Calculated properties

## CsNbWO6 in Imma, neutral Cs monovacancy (V_Cs), 36-atom host supercell
vdW-DF-cx results
calculated maximum bandgap in the neighbourhood of the Fermi energy: 2.817 eV
calculated energy of the lowest unoccupied state relative to the highest occupied state: 0.000 eV
experiment: undoped CsNbWO6 (alloy, Fd-3m): band gap = 3.5 eV (diffuse reflectance)

## WMoS2Se2 in P3m1, neutral Se monovacancy (V_Se) (site 2 of 4), 36-atom host supercell
HSE06 results
calculated maximum bandgap in the neighbourhood of the Fermi energy: 0.946 eV
calculated energy of the lowest unoccupied state relative to the highest occupied state: 0.946 eV
experiment: WMoS2Se2 (alloy, P63/mmc): optical gap = 1.74 eV (nanostructure, UV-Vis absorbance)

## Al3As2Sb in Cm, Te replacing Sb (Te_Sb), 1-in-5 replacement
LDA results
calculated maximum bandgap in the neighbourhood of the Fermi energy: 1.155 eV
calculated energy of the lowest unoccupied state relative to the highest occupied state: 0.000 eV

## In2GaAlO6 in P-6m2, Pb substituting for In, 1 in 8
HSE06 results
calculated maximum bandgap in the neighbourhood of the Fermi energy: 1.799 eV
calculated energy of the lowest unoccupied state relative to the highest occupied state: 0.000 eV

## NaSrAs in P-62m, neutral As monovacancy (V_As) (next to 6 Na and 3 Sr), 27-atom host supercell
HSE06+D3(BJ) results
calculated maximum bandgap in the neighbourhood of the Fermi energy: 1.077 eV
calculated energy of the lowest unoccupied state relative to the highest occupied state: 0.000 eV
maximum site-projected spin moment: 0.030 μ_B

## CdZn2STe2 in Cm, neutral Te monovacancy (V_Te) (next to 1 Cd and 3 Zn), 36-atom host supercell
LDA results
calculated maximum bandgap in the neighbourhood of the Fermi energy: 1.082 eV
calculated energy of the lowest unoccupied state relative to the highest occupied state: 1.082 eV

## ScAlO3 in R3c
HSEsol results
calculated maximum bandgap in the neighbourhood of the Fermi energy: 6.688 eV
calculated energy of the lowest unoccupied state relative to the highest occupied state: 6.688 eV

## MgGeN2 in R-3m, Ag replacing Mg (Ag_Mg), 1-in-7 replacement
HSEsol results
calculated maximum bandgap in the neighbourhood of the Fermi energy: 2.370 eV
calculated energy of the lowest unoccupied state relative to the highest occupied state: 0.000 eV
experiment: MgGeN2 (Pna21): band gap = 4.28 eV (film, optical transmittance)

## In3GaP4 in P-43m
HSE06@PBE results
calculated maximum bandgap in the neighbourhood of the Fermi energy: 1.477 eV
calculated energy of the lowest unoccupied state relative to the highest occupied state: 1.477 eV
experiment: In0.75Ga0.25P (P63mc): band gap = 1.6 eV (nanostructure, 10 K, photoluminescence assigned to band-to-band emission)

## Al2O3 in R3m
HSE06@PBE results
calculated maximum bandgap in the neighbourhood of the Fermi energy: 6.067 eV
calculated energy of the lowest unoccupied state relative to the highest occupied state: 6.067 eV
experiment: Al2O3 (α, R-3c): band gap = 8.8 eV (direct)

## HfZrGe2O8 in C2, neutral Hf-on-Ge antisite defect (Hf_Ge) (site 2 of 2), 24-atom host supercell
LDA results
calculated maximum bandgap in the neighbourhood of the Fermi energy: 4.071 eV
calculated energy of the lowest unoccupied state relative to the highest occupied state: 4.071 eV

## MgCdSnSiO6 in R3, neutral Cd-on-Sn antisite defect (Cd_Sn), 70-atom host supercell
HSE06@PBE results
calculated maximum bandgap in the neighbourhood of the Fermi energy: 2.867 eV
calculated energy of the lowest unoccupied state relative to the highest occupied state: 1.101 eV
net μ_spin per cell: 2 μ_B
maximum site-projected spin moment: 0.160 μ_B